First-principles data

Rb2Cd2SnTe4 (C2/m) (on the lattice of Cs2Cd2SnTe4) was studied in DFT-HSE06, where its calculated band gap equals 1.59 eV.
Within DFT (LDA), Sc3Ir2Ag (P4/mmm) (remark: without LO-TO splitting) is found to have a top optical phonon of 329 cm⁻¹.
Within DFT-PBEsol, Ba2Mn2FeCoP4 (C222) (at 6 GPa) is found to have a density of states within about 0.2 eV of the Fermi level of 0.646 states/eV per atom.
SnPbS2 (P-3m1) was studied in DFT-PBEsol, where its density of states within about 0.4 eV of the Fermi level equals 0.143 states/eV per atom and its highest zone-centre vibration of the computed cell equals 226.0 cm⁻¹.
Experiment gives unstrained Sc2O3 (Ia-3) a highest zone-centre phonon of 669 cm⁻¹ (powder, Raman). monoclinic scandium(III) oxide (+1.5% uniaxial strain along [001]) was studied in DFT-r2SCAN (remark: without LO-TO splitting), where its top optical phonon equals 680 cm⁻¹.
WC-type ZrSe (P-6m2) was studied in BEEF-vdW, where its volume equals 20.4 Å³ per atom.
ordered HgSi0.5Ge0.5P2 (I-4) was studied in DFT-r2SCAN, where its hole mass (harmonic mean over directions) equals 0.182 m_e.
Within r2SCAN+D3(BJ), ScSb3Se4TeS (Pm) is found to have a mean electron mass of 0.45 electron masses.
Cs2TeO4 (I-42m) was studied in DFT-r2SCAN, where its mean electron mass equals 0.76 electron masses.
V2Fe (P-3m1) (on the lattice of V2Ru) was studied in DFT-HSE06, where its lowest optical phonon at the zone centre (negative if imaginary) equals 211.1 cm⁻¹.
Se2I2BrCl (P1) was studied in r2SCANh, where its calculated band gap equals 1.57 eV.
Within HISS, Ti4AlSb (P-1) is found to have a calculated band gap of 0.00 eV.
W2SiP (P4mm) was studied in PET-OMAD-S (machine-learned potential), where its bulk modulus equals 233 GPa.
Within TM, GaAlNP (R3m) is found to have an energy of formation of -0.37 eV per atom.
Within DFT-HSE06, In2GaBP4 (Pmm2) (on the lattice of In2GaBAs4) is found to have a calculated smallest direct gap of 0.987 eV.
Within rMGGAC, thallous tungstate (I-42m) is found to have a hole mass (harmonic mean over directions) of 0.954 m_e.